Q: What does HSE06 give for the (112̄0) facet of rhombohedral NiCaO₃ in No. 167 (10.6 Å thick film)?
A: The computed smallest direct gap is 0.874 eV.

Q: What does r²SCAN give for the (110) surface of CsYHgSe3 in Cmcm (8.1 Å film)?
A: The computed smallest direct gap is 2.612 eV.
Experiment gives bulk CsYHgSe3 (Cmcm) a band gap of 2.54 eV (single crystal, (001) face, single-crystal optical absorption).

Task: estimate the AM05 result for orthorhombic gallium(II) sulfide in No. 58.
Answer: computed smallest direct gap 2.147 eV
Experimentally, GaS (P63/mmc) has a smallest direct gap of 2.79 eV (powder, diffuse reflectance).

Task: estimate the HSE06 result for a (110) thin film of MgCaSrP₂ (≈8-Å-thick layer with the outermost Ca substituted by Hg, indices in the ordered crystal's lattice basis).
Answer: computed smallest direct gap 1.502 eV

Q: What does r²SCAN give for CdSnCl6 in R-3?
A: The computed smallest direct gap is 2.541 eV.

Q: What does HSE06 give for the (010) facet of orthorhombic SnAu₂BaS₄ in No. 23 (7.7 Å thick film)?
A: The computed smallest direct gap is 2.947 eV.

Task: estimate the MVS result for the (100) facet of orthorhombic AgCsSe₄ in No. 19 (8.6 Å thick film).
Answer: computed smallest direct gap 0.670 eV
In experiments on bulk AgCsSe4 (P212121), the band gap is 1.63 eV (optical diffuse reflectance).

Q: What does r2SCAN+D3(BJ) give for the (100) facet of tetragonal Ga₂BAs₃ in No. 119 (7.5 Å thick film)?
A: The computed smallest direct gap is 0.843 eV.

Q: What does HISS give for the (100) facet of orthorhombic Zn₃Cd₂S₂Se₃ in No. 44 (8.0 Å thick film)?
A: The computed smallest direct gap is 2.977 eV.

Q: What does rMS-RPBEl give for the (100) facet of ST12 germanium (hydrogen-terminated film, 5.9 Å thick)?
A: The computed smallest direct gap is 1.542 eV.

Q: What does PBEsol give for trigonal thallium hexafluorogermanate in No. 164?
A: The computed smallest direct gap is 4.615 eV.

Q: What does r²SCAN give for a sheet of ZnMoO4 in C2/c (1 layer)?
A: The computed smallest direct gap is 3.573 eV.
Measurements on ZnMoO4 (P2/c) find an optical gap of 3.17 eV (at an unstated temperature, by optical absorption, on a powder of microcrystals).

Task: estimate the r2SCAN+D3(BJ) result for the (010) facet of orthorhombic Hg₃STe₂ in No. 36 (11.5 Å thick film).
Answer: computed smallest direct gap 0.711 eV

Task: estimate the HSEsol result for the (101̄0) facet of trigonal ZrAl₂PbO₆ in No. 164 (6.0 Å thick film).
Answer: computed smallest direct gap 3.498 eV

Task: estimate the HSE06+D3(BJ) result for a nanosheet of monoclinic Ga₅In₃Se₄S₄ in No. 6 (1-layer).
Answer: computed smallest direct gap 2.706 eV and hole mass (harmonic mean over directions) 2.859 m_e

Q: What does LDA give for a sheet of rhombohedral Bi2Te3 in R-3m (1 layer)?
A: The computed smallest direct gap is 1.224 eV.
In the lab, bulk Bi2Te3 (R-3m) shows a smallest direct gap of 0.18 eV.

Q: What does HSE06 give for the (111) surface of ceria (CeO2) in Fm-3m (9.3 Å film)?
A: The computed smallest direct gap is 3.695 eV.
Experiment gives bulk CeO2 (fluorite, Fm-3m) a smallest direct gap of 3.37 eV (powder, diffuse reflectance).

Task: estimate the HSE06@PBE result for a (10-10) film of CdSe (about 11 Å thick).
Answer: computed smallest direct gap 1.935 eV

Task: estimate the r²SCAN result for the (001) facet of orthorhombic LiNa₄I₅ in No. 71 (11.2 Å thick film).
Answer: computed smallest direct gap 3.880 eV

Q: What does HSE06 give for the (100) facet of tetragonal AlInCu₂Te₄ in No. 121 (12.2 Å thick film)?
A: The computed smallest direct gap is 1.489 eV.

Task: estimate the r²SCAN result for the (010) facet of monoclinic Tl₃Fr₂I₅ in No. 12 (5.1 Å thick film).
Answer: computed smallest direct gap 3.589 eV

Q: What does HSE06+D3(BJ) give for a nanosheet of orthorhombic InSbTe₃ in No. 62 (2-layer)?
A: The computed smallest direct gap is 1.376 eV and the hole mass (harmonic mean over directions) is 0.357 m_e.

Task: estimate the HSE06 result for the (100) facet of beta-lead dioxide in No. 136 (10.0 Å thick film).
Answer: computed smallest direct gap 1.402 eV

Task: estimate the HSE06 result for orthorhombic Pb₅S₃SeTe in No. 44.
Answer: computed smallest direct gap 0.678 eV and hole mass (harmonic mean over directions) 0.131 m_e